With PW91, we obtain for CrAgS2 in R3m a magnetic moment of 0.8 μB per atom. With PBE+U, we obtain for Pb2NiMoO6 in Fm-3m a magnetic moment of 0.2 μB per atom. With PBE, we obtain for InCo6La12 in Im-3 a magnetic moment of 0.0 μB per atom. Calculations on HfNb2TiO8 in Cmm2 (+1.5% uniaxial strain along [001]) with LAK yield a magnetic moment of 0.2 μB per atom. Calculations on ScCo4Si in P-6m2 with PBE yield a magnetic moment of 0.7 μB per atom. Calculations on Ir5MnMg2B2 in P4/mbm with PBE yield a magnetic moment of 0.0 μB per atom. With PBEsol, we obtain for TiKS2 in R-3m ((11-20) biaxial strain, ε∥ = +3%, ε⊥ = 0) a magnetic moment of 0.2 μB per atom. Calculations on MoCo2Al in P4/mmm with PW91 (remark: doubtful) yield a magnetic moment of 0.1 μB per atom. Calculations on ZnAgMn6N2 in P4/mmm with LAK yield a magnetic moment of 1.9 μB per atom. Calculations on a 2D sheet of TaZrMoSe6 with WC yield a magnetic moment of 0.1 μB per atom. Calculations on FeRuPr2Si2 in P-4m2 with PBEsol (remark: doubtful) yield a magnetic moment of 0.7 μB per atom. Calculations on MnMgSSe in R3m with HSE06 (remark: not the ground state) yield a magnetic moment of 1.2 μB per atom. Calculations on CrLuO3 in Pnma with PBE+U yield a magnetic moment of 0.0 μB per atom. Calculations on L10 FeNi (+3% uniaxial deformation along [001], cell otherwise fixed) with LDA yield a magnetic moment of 1.5 μB per atom. When unstrained Fe0.5Ni0.5 (alloy, Fm-3m) is measured, the saturation moment per atom is 1.65 μB (magnetisation). Calculations on GaAlMn6C2 in Fm-3m with LDA yield a magnetic moment of 0.7 μB per atom. Calculations on CuNi5O8 in R-3m with PBE+U yield a magnetic moment of 0.1 μB per atom. With AM05, we obtain for FeRh in Pm-3m (with the lattice vectors of CoFe) a magnetic moment of 1.8 μB per atom. When unstrained FeRh (CsCl-type, Pm-3m) is measured, the saturation moment per atom is 1.85 μB (polycrystal, 52.0 at.% Rh; high-temperature ferromagnetic phase, extrapolated to 0 K, magnetization). With LAK, we obtain for Ag3Pd3Fe2 in P4mm (with the lattice vectors of Fe2Co3Ag3) a magnetic moment of 0.9 μB per atom. With PBE, we obtain for Fe4MgBa2Si4 in Cmcm a magnetic moment of 0.5 μB per atom. With PBEsol, we obtain for Ni4PdCoFe2 in Pmmm (-2.25% uniaxial deformation along [010], cell otherwise fixed) a magnetic moment of 1.3 μB per atom. With PBE, we obtain for Co6AlTi in P4/mmm a magnetic moment of 0.8 μB per atom. With PBE, we obtain for Ni8CoFe3 in P2/m ((010) biaxial strain, ε∥ = +3%, ε⊥ = 0) a magnetic moment of 1.3 μB per atom. With PBE, we obtain for LiMn2O3 in C2/c (remark: not the ground state) a magnetic moment of 1.3 μB per atom. With revPBE, we obtain for PtNi in Pm-3m (with the lattice vectors of NiAl) a magnetic moment of 0.0 μB per atom. In the lab, unstrained Ni0.5Pt0.5 (alloy, Fm-3m) shows a saturation moment per atom of 0.22 μB (average moment per atom). With PBE, we obtain for Ni2Co4Fe3Ge3 in P-3m1 (with the lattice vectors of Fe3Co4Ni2Si3) a magnetic moment of 1.1 μB per atom. With LDA, we obtain for CuVI2F in C2/m a magnetic moment of 0.0 μB per atom. With r2SCAN, we obtain for hexagonal MnAs a magnetic moment of 1.8 μB per atom. In experiments on it, the saturation moment per atom is 1.7 μB (hexagonal NiAs-type, single crystal, 0 K, magnetization). With PBE, we obtain for Pd3Co3Fe2 in P4mm a magnetic moment of 1.5 μB per atom. Calculations on Rb2MnFeF6 in P4/mmm with PBE+U yield a magnetic moment of 0.0 μB per atom. With PBEsol, we obtain for FeVN2 in P-4m2 a magnetic moment of 0.2 μB per atom. With PBEsol, we obtain for Al2CoIr in P4/mmm (uniaxial strain ∥ [110]: +1%) a magnetic moment of 0.1 μB per atom. Calculations on V2NiNa2O7 in P1 with PBE+U yield a magnetic moment of 0.2 μB per atom.